r2SCAN run on Te2TlY (R-3m) finished: electronic permittivity = 8.87
r2SCAN run on PtCuBe4 (F222) finished: energy of formation = -0.32 eV per atom
HSE06 run on Cl2ILa2N (Ima2) finished: calculated least direct gap = 4.18 eV
r2SCAN run on double perovskite CrO6Sr2W finished: energy of formation = -2.82 eV per atom
r2SCAN run on K2GeO3 (potassium metagermanate) (Cmc21) finished: hole mass in the heaviest direction = 37.759 mₑ, holes' distance to the next band at their edge = 0.07 eV
r²SCAN+rVV10 run on KI (potassium iodide) (Cmcm) finished: energy of formation = -1.66 eV per atom [experimental value: KI (Fm-3m): formation enthalpy = -327.9 kJ/mol (compiled standard enthalpy)]
r²SCAN+rVV10 run on CrGa2S4 (C2/m) finished: energy of formation = -0.84 eV per atom
r²SCAN+rVV10 run on GeO2 (germanium dioxide) (P-31m) finished: net moment = 0.00 μB per atom